Calculated properties

r2SCAN+rVV10 predicts that RuPdF7 (space group P21) has a calculated band gap E_g of 0.62 eV.

HSE06 with spin-orbit coupling gives Au3Y3Sb4 (space group I-43d) a calculated band gap E_g of 0.86 eV.

hybrid DFT (HSE06) gives Ca2BaSb2 (space group I4/mmm) a calculated band gap E_g of 0.54 eV.

HSEsol predicts that monoclinic GaTlS2 (space group C2/c) has a calculated band gap E_g of 2.20 eV. Measurements on GaTlS2 (C2/c) find a band gap of 2.46 eV (monoclinic layered, 300 K).

r2SCAN+rVV10 predicts that Bi2Mn2Ba2O (space group P63/mmc) has a calculated band gap E_g of 0.70 eV.

DD-RSH-CAM with spin-orbit coupling predicts that Cd2BaP2 (space group P-3m1) has a calculated band gap E_g of 1.52 eV. Experimentally, it has a band gap of 1.46 eV (powder, photoluminescence).

hybrid DFT (HSE06) gives In2CuBr3 (space group Cmcm) a calculated band gap E_g of 2.04 eV.

hybrid DFT (HSE06) predicts that Tl3NaSe4 (space group P4/nbm) has a calculated band gap E_g of 1.33 eV.

DFT (r2SCAN) predicts that CuCo7Fe (space group R3) has a calculated band gap E_g of 0.00 eV.

hybrid DFT (HSE06) predicts that AgTl3Se2 (space group P21/c) has a calculated band gap E_g of 0.54 eV.

DFT (r2SCAN) gives Cs2MgH4 (space group I4/mmm) a calculated band gap E_g of 3.52 eV.

hybrid DFT (HSE06) predicts that Cs2Cd(CO3)2 (space group R-3m) has a calculated band gap E_g of 4.63 eV.